Benchmark for PrNi4Cd (F-43m)

Lattice constant a: measured: 7.129 Å (X-ray diffraction) | calculated: DFT-PBEsol 6.955 Å